| Compound | Space group | Case | measured | Theory | Remark | Volume [Å³/atom] |
|---|---|---|---|---|---|---|
| Na3TaNb2O9 | P-3m1 | - | - | DFT (PBE) | - | 12.6 |
| anatase-type O2Sn | - | - | O2Sn (P42/mnm): volume 11.92 Å³/atom (diffraction) | DFT (PBEsol) | - | 13.8 |
| Ba2TiNbO6 | P4/mmm | - | - | DFT (PBEsol) | - | 13.0 |
| wurtzite CdS | P6_3mc | -2.4% isotropic strain within the (0001) plane | unstrained CdS (P63mc): volume 25.12 Å³/atom (diffraction) | DFT (PBE) | - | 25.4 |
| Li2NbSe6Ta | R-3 | - | - | DFT (PBE) | - | 22.2 |
| rock-salt ScSe | Fm-3m | - | volume 20.09 Å³/atom (diffraction) | PET-MAD-S 1.6 (machine-learned potential) | - | 20.3 |
| InAlSe3 | C2/m | - | - | DFT (PBEsol) | - | 23.9 |
| GaIn2O6Y | R3 | - | - | SevenNet-0 (machine-learned potential) | - | 12.8 |
| Si5Sn | P3m1 | at p = 3 GPa | - | DFT (PBEsol) | - | 21.4 |
| HfWO4 | Pc | - | - | PET-MAD-S 1.6 (machine-learned potential) | - | 10.9 |
| ZrFeBC | P4mm | - | - | DFT (PBEsol) | - | 10.6 |
| Cl3N3Pb2Zr2 | Pmm2 | - | - | PET-MAD-S 1.6 (machine-learned potential) | doubtful: it relaxed to a cell whose proportions differ from the given one's by over 8% | 20.3 |